DFT results

WSSe [P-3m1] / MS2 / calculated lowest direct band-gap energy E<sub>dir</sub>: 1.757 eV [observed: WSSe (alloy, P63/mmc): optical gap 1.77 eV (1 layer, micro-photoluminescence peak)]
orthorhombic Mo<sub>2</sub>TiWTe<sub>8</sub> [Pmm2], -1.5% uniaxial strain along [100] / rev-vdW-DF2 / lattice constant a: 3.515 Å / cell parameter along the b axis: 13.92 Å / c-axis length: 6.235 Å / ρ<sub>calc</sub>: 7.860 g/cm3 / nearest-neighbor distance averaged over all atoms: 2.734 Å / shortest Ti–X distance (X in the first shell): 2.744 Å
tetragonal Hg<sub>2</sub>Ge [I4<sub>1</sub>/amd] / GGA-PBEsol / density of states within about 0.2 eV of the Fermi energy: 0.450 states/eV per atom
WSeTe [P-6m2] / PBE+D3(BJ) / E<sub>f</sub>: -0.30 eV/atom